DFT results

Calculations on Mn4Te3Se (Pm-3m) (on the lattice of Ca4Te3Se) with PBEsol yield a magnetic moment per atom of 2.50 Bohr magnetons per atom. With PBEsol, we obtain for CsAgO (Cmcm, #63) (on the lattice of CsAuO) an avg. NN distance rNN of 2.340 angstrom and a mean distance d_avg of the 2 nearest atoms from the Ag site of 2.027 angstrom. With PBE, we obtain for Li5HfP3 (C2/c, #15) (-2.4% biaxial strain in the (001) plane, other dimensions held) a theoretical lowest direct band-gap energy E_dir of 1.136 eV. Calculations on PbHg4S5 (Imm2, #44) (-2% biaxial strain in the (100) plane) with HSE06@PBE yield a theoretical lowest direct band-gap energy E_dir of 1.436 eV. With PBEsol0, we obtain for PZT 50/50 (Pb2ZrTiO6) (Pmm2, #25) (+3.38% shear strain between [100] and [001]) a theoretical lowest direct band-gap energy E_dir of 4.508 eV. With r2SCAN, we obtain for Zn6SnO8 (Fm-3m) an elastic stiffness c44 of 83.93 GPa, a polycrystalline Poisson's ratio ν (Hill average) of 0.324, a longitudinal sound speed in the polycrystalline material of 6.052 km s⁻¹, an aggregate shear-wave velocity VS of 3.090 km s⁻¹ and a Debye temperature ΘD from the average sound velocity of 468.5 K. Calculations on Ga3AlN4 (P3m1, #156) (+1% biaxial strain in the (10-10) plane) with GW (G₀W₀@PBE) yield a theoretical lowest direct band-gap energy E_dir of 3.396 eV. As measured, Ga3AlN4 (alloy, P63mc) has a band gap of 3.95 eV (film, 106 nm, 300 K, spectroscopic ellipsometry). With LDA (VWN), we obtain for Ru3HgC (Pm-3m, #221) (on the lattice of Fe3HgC) a DOS near EF (about ±0.2 eV) of 1.107 states/eV per atom. With PBE+D3(BJ), we obtain for silica (SiO2) (Pna21, #33) (+3.6% uniaxial strain along [001]) an atomic volume of 14.9 Å^3/atom. Experimentally, unstrained SiO2 (P3221) has a volume of 12.56 Å³/atom (diffraction). With PBEsol, we obtain for CoNiSi2 (P21, #4) a DOS near EF (about ±0.2 eV) of 0.418 states/eV per atom. Calculations on MgIn2TiO6 (P4/mmm, #123) with MACE-MPA-0 (machine-learned potential) yield a lowest zone-centre optic mode frequency (negative when imaginary) of -205.5 cm^-1. With PBEsol, we obtain for Nb2CN (Pmmn) a DOS near EF (about ±0.2 eV) of 0.415 states/eV per atom. With r2SCAN, we obtain for PtPdSi2 (Pmn21, #31) (-1.2% uniaxial strain along [100]) a DOS near EF (about ±0.2 eV) of 0.222 states/eV per atom. Calculations on HfSnO4 (Pmma, #51) (-1.5% biaxial strain in the (100) plane) with PET-MAD-S 1.6 (machine-learned potential) yield an energy relative to the unstrained structure of 6.563 meV atom⁻¹ and a mean in-plane stress σ∥ (positive = tensile) of -3.522 GPa. Calculations on Ru3CoNi8 (Pmmm, #47) with PET-OMat-S (machine-learned potential) yield an incompressibility of 199 GPa. Calculations on vacancy-ordered double perovskite cesium hexaiodostannate (-0.5% biaxial strain in the (110) plane) with MACE-MPA-0 (machine-learned potential) (remark: without LO-TO splitting) yield a highest-frequency Γ mode without LO–TO splitting of 149 cm^-1. With PBE, we obtain for Li2BC2 (I4/mmm) a formation energy per atom of 0.68 eV per atom. Calculations on ReW2O9 (P-3m1) (-1% uniaxial strain along [11-20]) with PBE yield a DOS near EF (about ±0.4 eV) of 0.141 states/eV per atom, an energy relative to the unstrained structure of 0.974 meV atom⁻¹ and a longitudinal stress in uniaxial tension (+) or compression (−) of -2.218 GPa. With PBE, we obtain for PbGeSSe (Pmm2, #25) (on the lattice of PbSnSSe) an avg. NN distance rNN of 2.808 angstrom and a mean distance d_avg of the 6 nearest atoms from the Ge site of 3.081 angstrom. Calculations on Zn2SSe (P3m1) with Stillinger-Weber (force field) yield an atomic volume of 21.4 Å^3/atom. With PET-OMat-S (machine-learned potential), we obtain for Zr2TiNiSi4 (Pm, #6) (-1% uniaxial strain along [010]) an atomic volume of 15.6 Å^3/atom. With PBE, we obtain for InAlAsP (Pmm2, #25) (on the lattice of InGaAsP) a theoretical lowest direct band-gap energy E_dir of 0.831 eV. With PBE, we obtain for a sheet of As2STe2 (remark: doubtful) a conduction band minimum below the vacuum level of 4.98 eV. Calculations on cubic zirconium nitride (+1.5% biaxial strain in the (110) plane) with SevenNet-l3i5 (machine-learned potential) yield an atomic volume of 12.5 Å^3/atom. Measurements on unstrained ZrN (Fm-3m) find a volume of 11.99 Å³/atom (diffraction).